Computed values

crystal  symmetry  system  functional  result  experimental value
Mg9InSn2  P4/mmm  -  PBEsol  single-crystal elastic constant C33 77.06 GPa; single-crystal elastic constant C44 17.81 GPa; Hill-averaged Poisson ratio 0.305; speed of sound (longitudinal, polycrystalline) 4.477 km s⁻¹; transverse sound velocity v_t of the polycrystalline aggregate 2.371 km s⁻¹; Θ_D (elastic) 281.7 K  -
BaRuP  P4/nmm  -  PBEsol  single-crystal elastic constant C33 32.22 GPa; single-crystal elastic constant C44 5.19 GPa; Hill-averaged Poisson ratio 0.256  -
InGa2Al2Sb5  I-4m2  -  PBEsol  single-crystal elastic constant C33 75.43 GPa; single-crystal elastic constant C44 34.87 GPa; Hill-averaged Poisson ratio 0.268; hardness (Vickers, empirical estimate) 4.184 GPa; speed of sound (longitudinal, polycrystalline) 4.147 km s⁻¹; transverse sound velocity v_t of the polycrystalline aggregate 2.335 km s⁻¹  -
Ti2Sn2PtS10  P-3m1  -  rVV10  single-crystal elastic constant C33 38.19 GPa; single-crystal elastic constant C44 11.22 GPa; Hill-averaged Poisson ratio 0.256  -
CuGa2PSe2  I-4m2  -  PBEsol  single-crystal elastic constant C33 107.5 GPa; single-crystal elastic constant C44 47.22 GPa; Hill-averaged Poisson ratio 0.293; speed of sound (longitudinal, polycrystalline) 4.885 km s⁻¹; transverse sound velocity v_t of the polycrystalline aggregate 2.641 km s⁻¹; Θ_D (elastic) 318.0 K  -
HgP2  I4122  -  PBEsol  single-crystal elastic constant C33 107.1 GPa; single-crystal elastic constant C44 3.06 GPa; Hill-averaged Poisson ratio 0.404  -
Zr2RuZn  P4/mmm  -  HSE06  single-crystal elastic constant C33 194.5 GPa; single-crystal elastic constant C44 67.58 GPa; Hill-averaged Poisson ratio 0.290; speed of sound (longitudinal, polycrystalline) 5.470 km s⁻¹; transverse sound velocity v_t of the polycrystalline aggregate 2.977 km s⁻¹; Θ_D (elastic) 378.5 K  -
Zr3Ni2Ga  P4/mmm  -  PBEsol  single-crystal elastic constant C33 186.7 GPa; single-crystal elastic constant C44 44.45 GPa; ħω_p (directional average) 3.830 eV; in-plane Drude plasma frequency 4.112 eV; c-axis Drude plasma frequency 3.191 eV; orientationally averaged ρλ figure of merit 12.65 10⁻¹⁶ Ω m²  -
ordered Sr2Ge0.5Sn0.5  R-3m  -  LDA  single-crystal elastic constant C33 50.15 GPa; single-crystal elastic constant C44 20.90 GPa; Hill-averaged Poisson ratio 0.262; speed of sound (longitudinal, polycrystalline) 3.660 km s⁻¹; transverse sound velocity v_t of the polycrystalline aggregate 2.078 km s⁻¹; Θ_D (elastic) 205.8 K  -
Al2LaPtGa  I4mm  -  PBEsol  single-crystal elastic constant C33 167.7 GPa; single-crystal elastic constant C44 49.54 GPa; ħω_p (directional average) 4.195 eV; in-plane Drude plasma frequency 4.542 eV; c-axis Drude plasma frequency 3.394 eV; orientationally averaged ρλ figure of merit 15.31 10⁻¹⁶ Ω m²  -
BaIr2BP  I4mm  -  PBEsol  single-crystal elastic constant C33 124.8 GPa; single-crystal elastic constant C44 41.50 GPa; ħω_p (directional average) 2.824 eV; in-plane Drude plasma frequency 2.677 eV; c-axis Drude plasma frequency 3.096 eV; orientationally averaged ρλ figure of merit 30.80 10⁻¹⁶ Ω m²  -
ScTiV2P2  I4mm  -  PBEsol  single-crystal elastic constant C33 338.9 GPa; single-crystal elastic constant C44 99.91 GPa; Hill-averaged Poisson ratio 0.256; speed of sound (longitudinal, polycrystalline) 7.714 km s⁻¹; transverse sound velocity v_t of the polycrystalline aggregate 4.416 km s⁻¹; Θ_D (elastic) 605.1 K  -
HfTi4S4Se6  P3m1  -  HSE06+D3(BJ)  single-crystal elastic constant C33 64.84 GPa; single-crystal elastic constant C44 23.05 GPa; Hill-averaged Poisson ratio 0.192  -
HfRuTiSi2  I-4m2  -  HISS  single-crystal elastic constant C33 347.8 GPa; single-crystal elastic constant C44 81.96 GPa; Hill-averaged Poisson ratio 0.325; speed of sound (longitudinal, polycrystalline) 6.024 km s⁻¹; transverse sound velocity v_t of the polycrystalline aggregate 3.065 km s⁻¹; Θ_D (elastic) 410.3 K  -
CsAcS2  P63/mmc  -  PBEsol  single-crystal elastic constant C33 57.66 GPa; single-crystal elastic constant C44 17.36 GPa; Hill-averaged Poisson ratio 0.279; speed of sound (longitudinal, polycrystalline) 3.457 km s⁻¹; transverse sound velocity v_t of the polycrystalline aggregate 1.913 km s⁻¹; Θ_D (elastic) 196.5 K  -
Rb3AuI2  I4/mmm  -  HSE06  single-crystal elastic constant C33 22.37 GPa; single-crystal elastic constant C44 3.05 GPa; Hill-averaged Poisson ratio 0.279; speed of sound (longitudinal, polycrystalline) 2.031 km s⁻¹; transverse sound velocity v_t of the polycrystalline aggregate 1.125 km s⁻¹; Θ_D (elastic) 101.4 K  -
Hf4C2SiSn  P-6m2  -  PBEsol  single-crystal elastic constant C33 286.9 GPa; single-crystal elastic constant C44 117.8 GPa; Hill-averaged Poisson ratio 0.234; speed of sound (longitudinal, polycrystalline) 5.107 km s⁻¹; transverse sound velocity v_t of the polycrystalline aggregate 3.008 km s⁻¹; Θ_D (elastic) 393.5 K  -
alpha-quartz SiO2  P3221  at 4.5 GPa  r2SCAN  single-crystal elastic constant C33 152.4 GPa; single-crystal elastic constant C44 62.25 GPa; Hill-averaged Poisson ratio 0.203; speed of sound (longitudinal, polycrystalline) 6.504 km s⁻¹; transverse sound velocity v_t of the polycrystalline aggregate 3.969 km s⁻¹; Θ_D (elastic) 577.4 K  SiO2 (P3121) at ambient pressure: transverse speed of sound = 4.09 km/s (295 K, Voigt-Reuss-Hill average of measured elastic constants); SiO2 (hexagonal, P3121) at ambient pressure: Debye temperature = 602 K (from elastic constants, from elastic data); SiO2 (quartz, P3121) at ambient pressure: Poisson's ratio = 0.08 (isotropic mean value for mineral), longitudinal speed of sound = 6.04 km/s (isotropic polycrystalline average); SiO2 (α-quartz, P3121) at ambient pressure: C33 = 107.2 GPa (298 K, constant electric field), C44 = 58.65 GPa (single crystal, 298 K, constant electric field)
CaPd2Au4  I4/mmm  -  PBEsol  single-crystal elastic constant C33 225.0 GPa; single-crystal elastic constant C44 32.88 GPa; Hill-averaged Poisson ratio 0.365; speed of sound (longitudinal, polycrystalline) 3.728 km s⁻¹; transverse sound velocity v_t of the polycrystalline aggregate 1.720 km s⁻¹; Θ_D (elastic) 220.1 K  -
ZrV2C2  R-3m  -  HSE06  single-crystal elastic constant C33 455.2 GPa; single-crystal elastic constant C44 77.62 GPa; Hill-averaged Poisson ratio 0.280; speed of sound (longitudinal, polycrystalline) 7.950 km s⁻¹; transverse sound velocity v_t of the polycrystalline aggregate 4.397 km s⁻¹; Θ_D (elastic) 645.1 K  -
Al4NPAs2  P-42m  -  HSE12s  single-crystal elastic constant C33 156.5 GPa; single-crystal elastic constant C44 73.83 GPa; Hill-averaged Poisson ratio 0.258; hardness (Vickers, empirical estimate) 8.913 GPa; speed of sound (longitudinal, polycrystalline) 7.258 km s⁻¹; transverse sound velocity v_t of the polycrystalline aggregate 4.144 km s⁻¹  -
CaFeCoP2  I-4m2  -  HSE06  single-crystal elastic constant C33 150.4 GPa; single-crystal elastic constant C44 126.3 GPa; Hill-averaged Poisson ratio 0.162; speed of sound (longitudinal, polycrystalline) 7.321 km s⁻¹; transverse sound velocity v_t of the polycrystalline aggregate 4.651 km s⁻¹; Θ_D (elastic) 638.3 K  -
trigonal BaSi2  P-3m1  -  r2SCAN  single-crystal elastic constant C33 83.81 GPa; single-crystal elastic constant C44 51.62 GPa; Hill-averaged Poisson ratio 0.194; speed of sound (longitudinal, polycrystalline) 5.145 km s⁻¹; transverse sound velocity v_t of the polycrystalline aggregate 3.171 km s⁻¹; Θ_D (elastic) 353.9 K  BaSi2 (Pnma): longitudinal speed of sound = 4.1 km/s (measured sound velocity), Debye temperature = 260 K
LaTi2Al4  I4/mmm  -  PBEsol  single-crystal elastic constant C33 103.6 GPa; single-crystal elastic constant C44 54.07 GPa; Hill-averaged Poisson ratio 0.268; speed of sound (longitudinal, polycrystalline) 5.915 km s⁻¹; transverse sound velocity v_t of the polycrystalline aggregate 3.328 km s⁻¹; Θ_D (elastic) 415.9 K  -